pyrite-type GeN₂ was studied in HISS, where its theoretical maximum gap around the Fermi energy equals 4.633 eV and its theoretical energy gap between occupied and unoccupied states equals 4.633 eV.

Cu₂Te₂O₅Cl₂ (space group P4̄, #81) was studied in BEEF-vdW (remark: not the ground state), where its theoretical maximum gap around the Fermi energy equals 1.395 eV and its theoretical energy gap between occupied and unoccupied states equals 0.376 eV.

Within DD-RSH-CAM, Rb2KCu3As2 (space group R-3m) is found to have a theoretical maximum gap around the Fermi energy of 2.534 eV and a theoretical energy gap between occupied and unoccupied states of 2.534 eV.

Within HSE06, a neutral O vacancy (site 4 of 12) in CdGa₅Al₅O₁₆ (space group Cm, #8) (27-atom cell) is found to have a theoretical maximum gap around the Fermi energy of 2.448 eV and a theoretical energy gap between occupied and unoccupied states of 2.448 eV.

Within HISS, YAgHfS₄ (space group Imma, #74) is found to have a theoretical maximum gap around the Fermi energy of 2.154 eV and a theoretical energy gap between occupied and unoccupied states of 2.154 eV.

Within r²SCAN+SOC, Gd at the Y position (site 2 of 2) in YInO₃ (space group P6₃cm, #185) (1 in 6) is found to have a theoretical maximum gap around the Fermi energy of 2.530 eV and a theoretical energy gap between occupied and unoccupied states of 2.530 eV. As measured, undoped YInO3 (P63cm) has a band gap of 3.8 eV (powder, diffuse reflectance edge).

Co at the W position in BaWO₄ (space group C2/c, #15) (1 in 4) was studied in HSE06, where its theoretical maximum gap around the Fermi energy equals 2.206 eV, its theoretical energy gap between occupied and unoccupied states equals 2.206 eV, its total magnetic moment per cell equals 3 μB and its largest atomic spin magnetic moment equals 1.852 μB.

I substituting for Se (6-fold site) in Sb2Se2Te (space group R3m) (1 in 14) was studied in rVV10, where its theoretical maximum gap around the Fermi energy equals 0.283 eV and its theoretical energy gap between occupied and unoccupied states equals 0.000 eV.

Within WC, BeSiSb2 (space group I-42d) is found to have a theoretical maximum gap around the Fermi energy of 0.416 eV and a theoretical energy gap between occupied and unoccupied states of 0.416 eV.

Within HSE06, Be₂CdZn₂Se₅ (space group R3m, #160) is found to have a theoretical maximum gap around the Fermi energy of 2.434 eV and a theoretical energy gap between occupied and unoccupied states of 2.434 eV.

Within DD-r²SCANH, melilite-type Sr₂MnGe₂OS₆ (remark: not the ground state) is found to have a theoretical maximum gap around the Fermi energy of 3.744 eV, a theoretical energy gap between occupied and unoccupied states of 3.744 eV and a largest atomic spin magnetic moment of 4.453 μB. Experimentally, Sr2MnGe2OS6 (P-421m) has a band gap of 3.51 eV (optical).

Within HSE06, Ge substituting for O (site 3 of 3) in beta-Y2Si2O7 (space group C2/m) (14.3% Ge) is found to have a theoretical maximum gap around the Fermi energy of 2.154 eV and a theoretical energy gap between occupied and unoccupied states of 2.154 eV.

BaVSnF₆ (space group P1, #1) was studied in HSE06, where its theoretical maximum gap around the Fermi energy equals 2.540 eV, its theoretical energy gap between occupied and unoccupied states equals 2.540 eV and its largest atomic spin magnetic moment equals 2.348 μB.

Within HSE06, Fe at the W position in ZnWO₄ (space group P2/c, #13) (1 in 4) is found to have a theoretical maximum gap around the Fermi energy of 1.664 eV, a theoretical energy gap between occupied and unoccupied states of 0.459 eV, a total magnetic moment per cell of 2 μB and a largest atomic spin magnetic moment of 2.492 μB.

Within HSE06, Na₄BrI₃ (space group Pm3̄m, #221) is found to have a theoretical maximum gap around the Fermi energy of 4.806 eV and a theoretical energy gap between occupied and unoccupied states of 4.806 eV.

AgInTe2 (space group I-42d) was studied in HSE06, where its theoretical maximum gap around the Fermi energy equals 0.949 eV and its theoretical energy gap between occupied and unoccupied states equals 0.949 eV. Experiment gives it a band gap of 1.04 eV.